hybrid DFT (HSE06) run on Li7N2F (R3m) finished: calculated band gap = 1.61 eV
DFT (r2SCAN) run on copper(I) borate (Cu3BO3) (R32) finished: calculated band gap = 0.00 eV
DFT (r2SCAN) run on Cs7Th6Cl31 (R-3) finished: calculated band gap = 3.48 eV
an optimally tuned hybrid with spin-orbit coupling run on RbTl3InF7 (P1) finished: calculated band gap = 6.74 eV
hybrid DFT (HSE06) run on reidite-type hafnium(IV) silicate finished: calculated band gap = 6.75 eV [measured: HfSiO4 (amorphous): band gap 6.0 eV]
HSE06+D3 run on β-cuprous mercuric iodide finished: calculated band gap = 1.86 eV [measured: Cu2HgI4 (I-42m): band gap 1.96 eV (film, optical measurement)]
DFT (r2SCAN) run on KCu2Te2 (I4/mmm) finished: calculated band gap = 0.00 eV
hybrid DFT (HSE06) run on SrHg(CO3)2 (P21/c) finished: calculated band gap = 4.74 eV
DFT (r2SCAN) run on Na4NiOF4 (P4/nmm) finished: calculated band gap = 2.27 eV
hybrid DFT (HSE06) run on WMoSe2S2 (P-6m2) finished: calculated band gap = 1.26 eV [measured: WMoSe2S2 (alloy, P63/mmc): optical gap 1.74 eV (nanostructure, UV-Vis absorbance)]
hybrid DFT (HSE06) run on TbYCl6 (P-6) (remark: 4f levels left out) finished: calculated band gap = 5.36 eV
hybrid DFT (HSE06) run on CaBe(CO3)2 (C2221) finished: calculated band gap = 7.21 eV
HSEsol run on K2BrCl (Fd-3m) finished: calculated band gap = 5.75 eV
hybrid DFT (HSE06) run on CsInSe2 (I4/mcm) finished: calculated band gap = 2.70 eV [measured: CsInSe2 (phase not stated): band gap 2.81 eV]
r2SCAN+rVV10 run on Li4CrSe2Br3 (P-3m1) finished: calculated band gap = 1.45 eV
r2SCAN+U+rVV10 run on CaMnCl4 (I41/a) finished: calculated band gap = 4.91 eV
DFT (r2SCAN) run on Fe2AlO4 spinel (Fd-3m) finished: calculated band gap = 0.00 eV
hybrid DFT (HSE06) run on ferroelectric lithium metatantalate (R3c) finished: calculated band gap = 5.42 eV [measured: band gap 4.7 eV]
hybrid DFT (HSE06) run on Ar4CsKTe (P-6m2) finished: calculated band gap = 2.42 eV
hybrid DFT (HSE06) run on CsBiGeS4 (P21) finished: calculated band gap = 2.56 eV [measured: CsBiGeS4 (monoclinic): band gap 2.28 eV]
DFT (PBE) run on EuGd2Se4 (I-42d) finished: calculated band gap = 0.18 eV
hybrid DFT (HSE06) run on scheelite-type hafnium germanate finished: calculated band gap = 6.21 eV
DFT (PBE) run on spinel Lu2MnS4 finished: calculated band gap = 1.44 eV
r2SCAN+U+rVV10 run on RbNaMn2O4 (Pmmn) finished: calculated band gap = 2.25 eV
hybrid DFT (HSE06) run on Cu2Ge2Te3 (R-3m) finished: calculated band gap = 0.80 eV
rev-vdW-DF2 run on PdTaNbS6 (Cm) finished: calculated band gap = 0.00 eV
DFT (PBE) run on strontium orthogermanate (Sr2GeO4) (Fddd) finished: calculated band gap = 3.44 eV
hybrid DFT (HSE06) run on Na3CuSeCl2 (R-3m) finished: calculated band gap = 1.62 eV
hybrid DFT (HSE06) run on K2LiRhCl6 (C2/m) finished: calculated band gap = 3.31 eV
hybrid DFT (HSE06) run on LaGaOS2 (Pbcm) finished: calculated band gap = 3.04 eV [measured: band gap 3.0 eV (diffuse reflectance)]
HSE06 with spin-orbit coupling run on BeTe (F-43m) finished: calculated band gap = 2.35 eV [measured: band gap 2.8 eV (zinc blende, 300 K, indirect, optical reflection)]
hybrid DFT (HSE06) run on α-rubidium tetrafluoroaluminate (P4/mbm) finished: calculated band gap = 9.35 eV